First-principles data

* SiGe (space group I4̄m2, tetragonal): DFT (r2SCAN) computed band gap 0.7 eV; vs observed: Si0.5Ge0.5 (alloy, amorphous): optical gap 1.43 eV (film, hydrogenated a-Si,Ge:H, about 50 at.% Ge, magnetron sputtered, Tauc plot)
* CuPt (space group P4/mmm, tetragonal): DFT (LDA) (remark: doubtful) density of states N(E) averaged over approximately EF ± 0.2 eV 0.855 states/eV per atom
* Cu₂NF (space group P4̄m2, tetragonal), under uniaxial strain of +3.6% in the [110] direction, other dimensions fixed: DFT-PBE density of states N(E) averaged over approximately EF ± 0.2 eV 0.352 states/eV per atom, average Fermi velocity 3.335 10⁵ m/s, strain energy Es 4.773 meV/atom, uniaxial stress (tension positive) 3.695 GPa
* Sn₃Rh₉Gd₃Si₂ (space group P6̄2m, hexagonal): PBE+U E_form -0.8 eV per atom
* MnP-type nickel monosilicide (space group Pnma, orthorhombic), +0.8% (001) biaxial strain: DFT-PBEsol d_max from Si to its first coordination shell 2.689 Å, strain perpendicular to the (001) plane -0.869 %
* ZnPbS₂ (space group R3̄m, rhombohedral), under 6 GPa pressure: PW91 volume 20 Å³ per atom
* MoW₃Se₈ (space group Pm, monoclinic): DFT (LDA) computed band gap 0.0 eV
* CdPb₃Te₄ (space group R3̄m, rhombohedral): LAK reciprocal of the direction-averaged inverse hole effective mass 0.226 m₀
* Ti₂PbCaO₅S (space group Amm2, orthorhombic), under 10 GPa pressure: hybrid DFT (HSE06) computed direct band gap 2.755 eV
* Fe3Pd2BiAs (space group Fd-3m): DFT-PBE net magnetization 1.1 μ_B/atom
* hafnium zirconate (HfZrO₄) (space group C2, monoclinic): DFT-PBEsol volume 11 Å³ per atom
* Zr₂GeSiO₈ (space group I4̄, tetragonal), -3% (001) biaxial strain: DFT-PBEsol volume 10 Å³ per atom
* RbAgO (space group I4/mmm), -1% biaxial strain in the (001) plane: HSE06@PBE computed band gap 3.0 eV
* VAl3O6 (space group R3): DFT-PBE volume 9 Å³ per atom
* InSbPAs (space group Pmm2, orthorhombic): DFT-PBEsol volume 22 Å³ per atom
* gallium(III) nitride (GaN), -2% (0001) biaxial strain: Stillinger-Weber (force field) volume 11 Å³ per atom; vs observed: unstrained GaN (P63mc): volume 11.52 Å³/atom (diffraction)